MACE-MPA-0 (machine-learned potential) gives triclinic Al5 Co2 Ir2 Ni1 in P1̄, No. 2 (P-1 order) a speed of sound (shear waves, polycrystal) of 3.206 km s⁻¹ and a Debye temperature from elastic constants of 457.4 K.
HSE06 predicts that cubic Al1 Cl6 Fr2 K1 in Fm3̄m, No. 225 has an onset of the high-absorption region (α ≥ 10/μm) of 7.298 eV, a R(589 nm) of 6.263 %, a n(589 nm) of 1.668, a 589 nm extinction coefficient of 0.000, a n(193 nm) of 1.965 and a 193 nm extinction coefficient of 0.064.
HSE06 gives orthorhombic Ag1 C1 N1 Se1 in Pnnm, No. 58 a mean atomic volume of 24.2 Å³ per atom.
HSE06+D3 gives monoclinic ordered Hf₀.₂₅Zr₀.₇₅Se₃ in Cm, No. 8 (-3% uniaxial strain along [010]) a calculated minimum direct energy gap of 1.017 eV, an E(ε) − E(0) of 9.013 meV/atom and a uniaxial stress (+ tensile, − compressive) of -4.066 GPa.
HSE06 predicts that orthorhombic Mn1 Pb1 Sc1 in Pnma, No. 62 (remark: doubtful: it includes the strain energy of another functional's geometry) has an E_form of -0.21 eV per atom.
r2SCAN+D3(BJ) gives monoclinic C₃H₆N₈O in P2₁/c, No. 14 a lowest q = 0 optical phonon frequency ν_opt (minus sign if imaginary) of 52.31 cm-1.
HSE06+D3 gives monoclinic Al1 Cl6 Y1 in C2, No. 5 (+2% biaxial strain in the (001) plane) a longest Cl bond length in the first coordination shell of 2.659 Å and a lattice strain Δd/d0 of the (001) planes of -0.771 %.
r2SCAN predicts that rhombohedral Al1 Co3 Ti2 in R3̄m, No. 166 has a lowest q = 0 optical phonon frequency ν_opt (minus sign if imaginary) of 63.57 cm-1.
TASK gives rhombohedral Al2 Se6 Zn3 in R3, No. 146 a calculated band-gap energy of 3.34 eV.
r2SCAN predicts that Nb3Pd4Si4 in Immm has a bulk elastic modulus of 188 GPa.
PBEsol predicts that cubic Fe1 Mo1 S6 Sr2 in Fm3̄m, No. 225 has an E_form of -0.94 eV per atom.
optPBE-vdW predicts that Mn2Co4AlSn in R-3m has a magnetic moment of 1.13 μB per atom.
MN15 predicts that wurtzite GaAs (-1.5% biaxial strain in the (11-20) plane) has a calculated band-gap energy of 2.68 eV. As measured, GaAs (phase not stated) has a band gap of 1.43 eV (low-temperature grown).
HSE12s predicts that MnP-type ZrTe in Pnma has a calculated band-gap energy of 0.00 eV.
LDA predicts that C10H18 in P21/c has a calculated minimum direct energy gap of 5.777 eV.
PET-OMat-S (machine-learned potential) predicts that Sr2LiAgIn4Sn2 in Amm2 has an E_form of -0.38 eV per atom.
HSE06 predicts that Pt2Mo-type VNi₂ in Immm, No. 71 (+2.4% biaxial strain in the (001) plane) has a DOS within ~0.2 eV of EF of 0.650 states/eV per atom, a Fermi velocity averaged over the Fermi surface of 4.723 10⁵ m/s, an E(ε) − E(0) of 15.98 meV/atom and a mean in-plane stress σ∥ (positive = tensile) of 9.318 GPa.
SCAN+rVV10 predicts that tetragonal S in P4₂/mnm, No. 136 (remark: doubtful: the k-mesh, or the interpolation on it, may be too coarse) has a mean atomic volume of 22.9 Å³ per atom. In experiments on S (Fddd), the volume is 25.78 Å³/atom (diffraction).
PBEsol+U+SOC predicts that tetragonal N1 Nd2 O3 Sc1 in I4mm, No. 107 has a magnetic moment of 0.84 μB per atom.
PBEsol predicts that tetragonal Ge1 O4 U1 in I4₁/amd, No. 141 has an E_form of -2.40 eV per atom.
HSE06+D3 predicts that hcp Ar in P63/mmc (at 2 GPa) has a mean atomic volume of 30.9 Å³ per atom.
r2SCAN+rVV10 predicts that C14H12N2O4 in P-1 (+1.6% biaxial strain in the (001) plane) (remark: doubtful: the cell may not be fully relaxed) has an average electron effective mass of 2.59 mₑ.
PBEsol predicts that cubic Ba2 Ga1 O6 Ta1 in Fm3̄m, No. 225 has a calculated density of 7.960 g/cm³, an average nearest-neighbor distance ⟨dNN⟩ of 2.167 Å, a lattice parameter a of 8.034 Å and an average distance from the Ba site to its 12 nearest neighbors of 2.840 Å.
PET-OMat-S+D3(BJ) (machine-learned potential) gives rhombohedral Ni1 Pt1 Si2 Ti2 in R3m, No. 160 (+2.4% uniaxial strain along [11-20], other dimensions held) an E(ε) − E(0) of 7.448 meV/atom and a uniaxial stress (+ tensile, − compressive) of 6.496 GPa.